DFT results

Li4NH (I41/a) by DFT (LDA) → theoretical Eg^dir 2.317 eV
trigonal NbMoSe3S (P3m1), -1.5% biaxial strain parallel to (0001) by DFT (PBEsol) → theoretical band gap 0.0 eV
tetragonal Ge3CdS2Te2 (P4/mmm) by PET-MAD-S 1.6 (machine-learned potential) → formation enthalpy -0.1 eV/atom
hexagonal MnSe (P63/mmc), +0.5% biaxial strain parallel to (10-10) by MACE-MPA-0 (machine-learned potential) (remark: without LO-TO splitting) → highest phonon wavenumber at q = 0 (without LO–TO splitting) 173 cm^-1
tetragonal Mg2SnSiN4 (I-42m) by hybrid DFT (HSE06) (remark: doubtful: it includes the strain energy of another functional's geometry) → total energy with respect to the I-4-ordered phase 29.66 meV/atom
W3MoGe3Si5 (Cm), +0.8% uniaxial strain along [001] by DFT (PBE) → mean atomic volume 14 Å^3/atom
monoclinic YScN2 (C2/m) by PET-OMAD-S (machine-learned potential) → lowest zone-centre optic mode frequency (negative when imaginary) 153.8 cm^-1
monoclinic Ge2Si (C2/m), under 4 GPa by PET-OMat-S (machine-learned potential) (remark: without LO-TO splitting) → highest phonon wavenumber at q = 0 (without LO–TO splitting) 480 cm^-1
Rb6ClBr5 (C2/m), +1% biaxial strain in the (100) plane, other dimensions held by DFT (PBEsol) (remark: doubtful) → orientationally averaged effective hole mass (harmonic average) 1.123 m0
galena (PbS), under 3 GPa by PET-OMAD-S (machine-learned potential) (remark: without LO-TO splitting) → highest phonon wavenumber at q = 0 (without LO–TO splitting) 104 cm^-1 [experiment: PbS (Fm-3m) at ambient pressure: highest zone-centre phonon = 65.04 cm⁻¹ (300 K, zone-centre TO phonon)]
tetragonal La2CuMg (P4/mmm) by MACE-MPA-0 (machine-learned potential) → mean atomic volume 27 Å^3/atom
orthorhombic RbLiTa2O6 (Amm2) by DFT (PBE) → cell parameter a 7.974 Å, b lattice parameter 5.677 Å, lattice parameter c 5.793 Å, ρ_calc 6.969 g/cm^3, average nearest-neighbor distance 2.023 Å